| crystal | space group | system | functional | remark | result | expt. |
|---|---|---|---|---|---|---|
| Hf₂Ti₂As | No. 164 | - | HSEsol | without LO-TO splitting | highest-frequency Γ mode without LO–TO splitting 278 1/cm | - |
| La₄S₂TeSeH₄ | No. 12 | +2.4% equibiaxial strain in (001) | r²SCAN+D3(BJ)-ATM | - | lowest zone-centre optic mode frequency (negative when imaginary) 79.76 1/cm; orientationally averaged electronic relative permittivity εr,∞ 7.246; directionally averaged long-wavelength refractive index 2.692 | - |
| ScZn₃AlO₆ | No. 160 | - | PET-MAD-S 1.6+D3(BJ) (machine-learned potential) | - | polycrystalline shear modulus in the Voigt-Reuss-Hill approximation 58.25 GPa; Hill-averaged Young's modulus 157.1 GPa; stiffness matrix element C11 259.1 GPa; stiffness matrix element C12 136.3 GPa; stiffness matrix element C13 117.2 GPa; stiffness matrix element C33 299.9 GPa | - |
| SO₃ | No. 14 | - | HSE06+D3(BJ) | - | lowest zone-centre optic mode frequency (negative when imaginary) 41.60 1/cm | - |
| GaVO4 | P2/c | on the lattice of GaTaO4 | MACE-MPA-0 (machine-learned potential) | - | lowest zone-centre optic mode frequency (negative when imaginary) 37.55 1/cm | - |
| YC₂ | No. 69 | - | optPBE-vdW | - | average volume per atom 14 Å³ per atom | YC2 (I4/mmm): volume = 13.95 Å³/atom (diffraction) |
| CdSnO₃ | No. 63 | - | SevenNet-0 (machine-learned potential) | without LO-TO splitting | highest-frequency Γ mode without LO–TO splitting 602 1/cm | - |
| L12 PtPd₃ | - | -2% equibiaxial strain in (001) | LDA | - | lowest zone-centre optic mode frequency (negative when imaginary) 141.2 1/cm | - |
| tetragonal AgGaS₂ | - | [001] axis strained uniaxially by +1.5% | PBEsol | - | average volume per atom 21 Å³ per atom | unstrained AgGaS2 (I-42d): volume = 21.15 Å³/atom (diffraction) |
| Au3Al | R-3m | - | PBEsol | doubtful | mean Fermi velocity ⟨vF⟩ 7.026 10⁵ m/s | - |
| chalcopyrite-type ZnSnP₂ | - | - | GAM | - | formation energy from the elements -0.1 eV/atom | formation enthalpy = -86.6 kJ/mol |
| Fe₂CoPt₂Ni | No. 99 | - | HSE06 | doubtful: the cell isn't fully relaxed | net spin moment 1.7 μ_B/atom | - |
| Ba₃In₂As₄ | No. 12 | - | r2SCAN | - | formation energy from the elements -1.0 eV/atom | - |
| SiGe₄C | No. 119 | external pressure of 3 GPa | SCAN | - | average volume per atom 18 Å³ per atom | - |
| NiAl₄Sn | No. 123 | - | PET-OMat-S (machine-learned potential) | - | stiffness matrix element C44 11.32 GPa; ν (Hill average) 0.342; longitudinal acoustic velocity (polycrystalline average) 4.997 km s⁻¹; polycrystalline transverse sound velocity 2.447 km s⁻¹; Debye temperature (elastic) 306.9 K | - |
| K₃RbIn₂Sb₂ | No. 6 | - | HISS | - | average volume per atom 38 Å³ per atom | - |
| TlSnBr₃ | No. 148 | - | rVV10 | - | bulk modulus K 14 GPa | - |
| Ti₂N | No. 164 | - | SCAN | doubtful: it includes the strain energy of another functional's geometry | formation energy from the elements -1.5 eV/atom | Ti2N (P42/mnm): formation enthalpy = -397.4 kJ/mol (handbook value quoted as experimental) |
| Cd₂HgZnTe₄ | No. 6 | - | PET-OMAD-S+D3(BJ) (machine-learned potential) | - | maximum phonon frequency at Γ (simulation cell) 189.0 1/cm; enthalpy of mixing ΔH_mix from the Pm end members Cd₃ZnTe₄ and Hg₃ZnTe₄ 1.938 meV/atom | - |
| NaLiAgSb | No. 216 | - | LDA | - | average volume per atom 19 Å³ per atom | - |
| W2SnSe4STe | Cm | - | HSE06 | - | calculated bandgap 0.5 eV | - |
| Sr₂Mg₂PdPtSi₄ | No. 21 | +2.25% equibiaxial strain in (100) | HSE06 | - | lowest zone-centre optic mode frequency (negative when imaginary) 66.90 1/cm | - |
| BaCaTe₂ | No. 194 | - | HSE06 | - | calculated minimum direct band gap 2.887 eV | - |
| MoSi2-type Au₂Al | - | +0.5% equibiaxial strain in (001) | PBEsol+SOC | - | average volume per atom 16 Å³ per atom | - |
| TaNbW2 | Fm-3m | - | mBEEF | - | average volume per atom 16 Å³ per atom | - |
| PtCd₃ | No. 47 | - | MACE-MPA-0 (machine-learned potential) | - | average volume per atom 19 Å³ per atom | - |
| BaMgOS | P63mc | - | SevenNet-l3i5 (machine-learned potential) | - | bulk modulus K 49 GPa | - |
| NbRu2 | P63/mmc | - | r²SCAN-L | - | density of states within about 0.2 eV of the Fermi energy 1.069 states/eV per atom | - |
| CsCdGaCl6 | P312 | - | HSE06+BSE | - | binding energy of the lowest Q = 0 exciton 1.527 eV; energy of the first bright exciton 3.980 eV; refractive index at 589 nm including excitonic effects 1.836 | - |
| HfTi2Se6 | R-3 | - | LDA | - | density of states within about 0.2 eV of the Fermi energy 0.272 states/eV per atom | - |
| Ga₅P₃Sb₂ | No. 160 | - | r2SCAN | - | formation energy from the elements -0.3 eV/atom | - |
| Cd₂SnSiSb₄ | No. 121 | - | PBEsol | - | density of states within about 0.2 eV of the Fermi energy 0.145 states/eV per atom; polycrystalline shear modulus in the Voigt-Reuss-Hill approximation 18.05 GPa; Hill-averaged Young's modulus 47.94 GPa; stiffness matrix element C11 62.34 GPa; stiffness matrix element C12 38.01 GPa; stiffness matrix element C13 38.31 GPa | - |